Calculated properties

Compound  Space group  System  Theory  Remark  Result  expt.
LiAlTe2  P-3m1  -  r2SCAN meta-GGA  -  directional harmonic mean hole mass ⟨1/mh*⟩⁻¹ 0.357 m₀  -
InAl3AsSb3  Cm  pressure: 3 GPa  r2SCAN meta-GGA  without LO-TO splitting  highest optical phonon frequency at Γ 370 1/cm  -
Ba2GeSe4  Ama2  -2.4% equibiaxial strain in (001)  DFT (PBEsol)  -  static dielectric constant 12  -
Rb2LiSb  Cmcm  -  SevenNet-0+D3(BJ) (machine-learned potential)  -  highest Gamma-point phonon wavenumber of the calculated cell 334.2 1/cm  -
YAgS2  P3m1  -  PET-OMAD-S (machine-learned potential)  -  formation energy per atom -1.4 eV/atom  -
LuSbO4  P2/c  -  DFT (PBEsol)  -  elastic Debye temperature θD 383.6 K  -
ZrPd2Ga  P6_3/mmc  -  r2SCAN meta-GGA  -  ρ 9.102 g/cc; mean NN distance 2.651 Å; a-axis lattice constant 4.294 Å; cell parameter along the c axis 8.541 Å; mean distance between the zirconium site and the 8 closest atoms 2.853 Å  -
Ta7Ir  I4/mmm  -  SevenNet-0 (machine-learned potential)  -  V/N 18 Å^3/atom  -
Be3CdS3Se  R3m  -  HSE06 hybrid DFT  -  computed electronic band gap 1.8 eV  -
BaSnF6  R-3m  uniaxial [11-20] strain of +2%  HSE06 hybrid DFT  -  computed electronic band gap 7.6 eV  -
Mg3PCl3  Pm-3m  -  DFT (PBEsol)  -  Poisson's ratio from the Hill-averaged bulk and shear moduli 0.229; polycrystalline longitudinal elastic wave velocity vl 6.539 km s⁻¹; polycrystalline transverse sound velocity 3.877 km s⁻¹; elastic Debye temperature θD 471.3 K  -
K2HgSiSe4  I-42m  -  PBEsol+D3  -  computed electronic band gap 1.8 eV  -
PbSnSe2  R3m  -  optB88-vdW  -  lowest Γ-point phonon frequency excluding acoustic modes (imaginary reported as negative) 45.68 1/cm  -
Mn2CoSn  F-43m  uniaxial [111] strain of -1.2%  revTPSS  -  density of states within about 0.2 eV of the Fermi energy 1.060 states/eV per atom; avg. Fermi velocity vF 2.453 10⁵ m/s; spin polarization ratio near the Fermi energy -57.31 %; highest spin magnetic moment among all atomic sites 3.388 Bohr magnetons  -
NaLaSe2  R-3m  -  MS2  -  electron effective mass m* 0.58 m₀  -
SrYAgSe3  Cmcm  -  HSE06 hybrid DFT  -  computed electronic band gap 2.2 eV  -
CuSbS  Pnma  -  PET-OMAD-S (machine-learned potential)  -  compression modulus 63 GPa  -
Sr2ScRuO6  Fm-3m  on the lattice of Ba2ScRuO6  HSE06 hybrid DFT  -  highest spin magnetic moment among all atomic sites 1.861 Bohr magnetons  unstrained Sr2ScRuO6 (P21/c): ordered moment = 1.97 μB (for Ru, 3 K, neutron powder diffraction)
VRh3  Pm-3m  -1.5% uniaxial strain along [111]  r2SCAN meta-GGA  -  a-axis lattice constant 3.763 Å; ρ 11.21 g/cc; mean NN distance 2.645 Å; min. Rh–1NN distance 2.645 Å; maximum distance from Rh to its first-shell neighbors 2.677 Å; average transverse strain 0.315 %  unstrained VRh3 (L1_2, Pm-3m): a = 3.795 Å
CoIrPt8  P4/m  -  HSE06 hybrid DFT  -  net spin moment 0.6 μB per atom  -
LaGa3Al4  P4/mmm  -  HSE12  -  density of states within about 0.2 eV of the Fermi energy 0.314 states/eV per atom  -
MoPd2  Cmcm  -  r2SCAN meta-GGA  -  V/N 15 Å^3/atom  -
LuPt2Si2  I4/mmm  on the lattice of LuCr2Si2  DFT (PBEsol)  -  lowest Γ-point phonon frequency excluding acoustic modes (imaginary reported as negative) 48.97 1/cm  -
CsVS2  C2/c  under uniaxial strain of -3% in the [010] direction, other dimensions fixed  DFT (PBEsol)  without LO-TO splitting  highest optical phonon frequency at Γ 472 1/cm  -